{"compound": "ZrTiPd₂Si₄", "space_group": "#6", "system": "+2% biaxial strain in the (100) plane", "method": "PET-OMAD-S (machine-learned potential)", "average volume per atom [Å^3/atom]": 15.6}
{"compound": "MgCaO2", "space_group": "R-3m", "system": "-1% biaxial strain in the (11-20) plane", "method": "rigid-ion Morse (force field)", "average volume per atom [Å^3/atom]": 11.4}
{"compound": "tungsten", "method": "CHGNet 0.3.0 (machine-learned potential)", "average volume per atom [Å^3/atom]": 16.2, "experimental value": "volume = 15.85 Å³/atom (diffraction)"}
{"compound": "NaCl-type scandium phosphide", "method": "PET-OMat-S (machine-learned potential)", "average volume per atom [Å^3/atom]": 18.8, "experimental value": "volume = 18.74 Å³/atom (diffraction)"}
{"compound": "Mn₂NCl", "space_group": "#156", "system": "spins alternating (11-20) planes", "method": "DFT (PBEsol)", "average volume per atom [Å^3/atom]": 13.5}
{"compound": "Pt2SiGe", "space_group": "Pmc21", "system": "+0.75% uniaxial strain along [100]", "method": "PET-OMAD-S (machine-learned potential)", "average volume per atom [Å^3/atom]": 15.5}
{"compound": "TiNbRu₂", "space_group": "#51", "method": "DFT (PBE)", "average volume per atom [Å^3/atom]": 15.3}
{"compound": "Pb4SeTe3", "space_group": "P4/mmm", "method": "DFT (PBEsol)", "average volume per atom [Å^3/atom]": 32.0}
{"compound": "In₃AsSb₂", "space_group": "#44", "system": "+2.25% biaxial strain in the (001) plane", "method": "PET-OMAD-S (machine-learned potential)", "average volume per atom [Å^3/atom]": 32.9}
{"compound": "Pb₂ZrSnO₆", "space_group": "#25", "method": "PET-OMAD-S (machine-learned potential)", "average volume per atom [Å^3/atom]": 14.1}
{"compound": "CuFCl", "space_group": "F-43m", "method": "PBE+U", "average volume per atom [Å^3/atom]": 14.9}
{"compound": "Y₂CrMnO₆", "space_group": "#187", "system": "+2.4% biaxial strain in the (10-10) plane", "method": "DFT (PBE)", "average volume per atom [Å^3/atom]": 13.0}
{"compound": "Ni₅BiO₈", "space_group": "#166", "method": "PBE+U", "average volume per atom [Å^3/atom]": 11.4}
{"compound": "gallium(II) sulfide", "space_group": "#140", "system": "at 2 GPa", "method": "MACE-MPA-0 (machine-learned potential)", "average volume per atom [Å^3/atom]": 20.5, "experimental value": "GaS (P63/mmc) at ambient pressure: volume = 21.57 Å³/atom (diffraction)"}
{"compound": "NaLiV₂O₆", "space_group": "#15", "system": "+2% biaxial strain in the (001) plane", "method": "DFT (PBEsol)", "average volume per atom [Å^3/atom]": 13.9, "experimental value": "unstrained NaLiV2O6 (C2/c): volume = 13.27 Å³/atom (diffraction)"}
{"compound": "Sn₂CO₂", "space_group": "#119", "system": "at 3 GPa", "method": "DFT (PBE)", "average volume per atom [Å^3/atom]": 14.5}
{"compound": "InGaN₂", "space_group": "#8", "system": "-2.25% biaxial strain in the (010) plane", "method": "DFT (PBEsol)", "average volume per atom [Å^3/atom]": 13.0}
{"compound": "ZrAgZnC2", "space_group": "I-4m2", "system": "at 3 GPa", "method": "DFT (PBE)", "average volume per atom [Å^3/atom]": 18.6}
{"compound": "WMo", "space_group": "R-3m", "system": "at 6 GPa", "method": "SevenNet-l3i5 (machine-learned potential)", "remark": "doubtful: it relaxed to a cell whose proportions differ from the given one's by over 8%", "average volume per atom [Å^3/atom]": 15.9}
{"compound": "RhAl", "space_group": "R-3m", "method": "r2SCAN meta-GGA", "average volume per atom [Å^3/atom]": 13.9}
{"compound": "Au2PdIn", "space_group": "P4/mmm", "system": "-2% biaxial strain in the (001) plane", "method": "DFT (PBEsol)", "average volume per atom [Å^3/atom]": 16.9}
{"compound": "δ′-dititanium nitride", "space_group": "#141", "system": "at 2.5 GPa", "method": "CHGNet 0.3.0 (machine-learned potential)", "average volume per atom [Å^3/atom]": 12.3, "experimental value": "Ti2N (I41/amd) at ambient pressure: volume = 12.58 Å³/atom (diffraction)"}
{"compound": "Cd5SSe4", "space_group": "R3m", "system": "+3% biaxial strain in the (001) plane", "method": "rSCAN", "average volume per atom [Å^3/atom]": 29.2}
{"compound": "Ga₂AlP₃", "space_group": "#119", "method": "DFT (PBE)", "average volume per atom [Å^3/atom]": 20.9}
{"compound": "Ta2TiC3", "space_group": "Immm", "system": "-1.5% biaxial strain in the (010) plane", "method": "SevenNet-0 (machine-learned potential)", "average volume per atom [Å^3/atom]": 10.7}
{"compound": "HfSnO4", "space_group": "Cmmm", "system": "+2.4% uniaxial strain along [100]", "method": "optB88-vdW", "average volume per atom [Å^3/atom]": 12.8}
{"compound": "In₃As₂Sb", "space_group": "#8", "method": "MACE-MPA-0 (machine-learned potential)", "average volume per atom [Å^3/atom]": 31.9}
{"compound": "La4Y2O9", "space_group": "R3", "system": "-0.5% biaxial strain in the (0001) plane", "method": "DFT (PBEsol)", "average volume per atom [Å^3/atom]": 15.0}
{"compound": "TiWAl2", "space_group": "P3m1", "method": "PET-MAD-S 1.6 (machine-learned potential)", "average volume per atom [Å^3/atom]": 16.0}
{"compound": "Cd₆SSe₅", "space_group": "#146", "method": "r2SCAN meta-GGA", "average volume per atom [Å^3/atom]": 28.3}
{"compound": "ScInSiGeO₇", "space_group": "#1", "system": "+2.4% biaxial strain in the (001) plane", "method": "DFT (PBEsol)", "average volume per atom [Å^3/atom]": 12.5}
{"compound": "cubic potassium zinc fluoride", "method": "DFT (PBEsol)", "average volume per atom [Å^3/atom]": 13.3, "experimental value": "volume = 13.29 Å³/atom (diffraction)"}